Within PET-OMat-S (machine-learned potential), rhombohedral Zr₄VB₃N₂ in R3̄m is found to have a formation energy from the elements of -1.01 eV atom⁻¹.
Within PET-OMat-S (machine-learned potential), cubic Cr₇Ge in Pm3̄ is found to have an incompressibility of 219 GPa.
BaEuAg2Cu2Ge4 in C222 was studied in GGA-PBEsol, where its first-shell Ge bond distance (max.) equals 2.579 Å.
Sc2Ti2O7 in Fd-3m was studied in CHGNet 0.3.0 (machine-learned potential) (remark: without LO-TO splitting), where its highest phonon wavenumber at q = 0 (without LO–TO splitting) equals 766 cm^-1.
Pb5SnS3Te3 in P3m1 (+2.4% uniaxial strain along [0001]) was studied in r²SCAN, where its volume per atom equals 30.5 Å³ per atom.
Within GGA-PBEsol, tetragonal Pt₄Pd₅ in I4/mmm (6 GPa) is found to have a density of states within about 0.2 eV of the Fermi energy of 1.302 states/eV per atom.
Ga2TeSe in P-6m2 (P-6m2 order with 0% unlike pairs) was studied in vdW-DF-cx (remark: doubtful: it includes the strain energy of another functional's geometry), where its E − E(P6̄m2 order, 33% unlike pairs) equals 0.173 meV atom⁻¹.
Cu2GeSe3 in Cmc21 (-1.5% biaxial strain in the (010) plane, other dimensions held) was studied in GGA-PBEsol, where its E_strained − E_unstrained equals 5.309 meV atom⁻¹ and its average in-plane stress (tensile positive) equals -2.650 GPa.
Within r²SCAN+rVV10, trigonal ordered Hf₀.₈Zr₀.₂SeTe in P3m1 is found to have a calculated bandgap energy of 0.00 eV.
Mg2Cd5Te7 in R3m was studied in HSE, where its calculated smallest direct gap equals 1.861 eV.
rhombohedral NiSnCl₆ in R3̄ was studied in r²SCAN (remark: doubtful), where its directionally averaged hole effective mass (harmonic mean) equals 4.695 mₑ.
hexagonal MoNi₂ in P6/mmm was studied in r²SCAN+SOC, where its density of states within about 0.2 eV of the Fermi energy equals 0.835 states/eV per atom.
hexagonal MnGa₂Al₆ in P6̄2m (ε_[0001] = -1%, uniaxial) was studied in mBEEF, where its volume per atom equals 15.3 Å³ per atom.
rhombohedral ordered Hg₀.₂₅Cd₀.₇₅Te₀.₂₅Se₀.₇₅ in R3m was studied in GGA-PBEsol, where its formation energy from the elements equals -0.42 eV atom⁻¹.
tetragonal Rh₃Ni₃Ru₂Al₈ in P4mm was studied in PET-OMat-S (machine-learned potential), where its formation energy from the elements equals -0.84 eV atom⁻¹.
Within r²SCAN+SOC, tetragonal PtPd₂Au in P4/mmm (under biaxial strain of +3% in the (001) plane) is found to have a volume per atom of 15.8 Å³ per atom.
Within GGA-PBEsol, orthorhombic Sr₂Au₃Ag₄ in Fmmm is found to have a calculated bandgap energy of 0.00 eV.
rhombohedral Rh₂Pd₃ in R3̄m (ε_[11̄00] = -0.8%, uniaxial) was studied in r²SCAN, where its mean strain normal to the load axis equals 0.276 %.
Pt3Ag in Pmm2 was studied in GGA-PBEsol, where its volume per atom equals 15.4 Å³ per atom. When Pt3Ag (Pm-3m) is measured, the volume is 14.83 Å³/atom (diffraction).
monoclinic MgWSe₄ in P2/c was studied in GGA-PBEsol, where its volume per atom equals 23.1 Å³ per atom.
Within r²SCAN, Pt2ZnGa2 in P-3m1 is found to have a volume per atom of 16.2 Å³ per atom.
orthorhombic CdTeMoO₆ in P2₁2₁2 was studied in evGW@r²SCAN, where its calculated bandgap energy equals 5.47 eV. Experiment gives CdTeMoO6 (tetragonal, P-421m) a band gap of 3.59 eV.
orthorhombic CCl₂F₂ in Fdd2 (1 GPa) was studied in rev-vdW-DF2 (remark: doubtful: two programs disagree under rev-vdW-DF2), where its directionally averaged hole effective mass (harmonic mean) equals 6.472 mₑ.
InAl4N2P3 in R3m (+1% biaxial strain in the (0001) plane) was studied in HSE, where its volume per atom equals 17.4 Å³ per atom.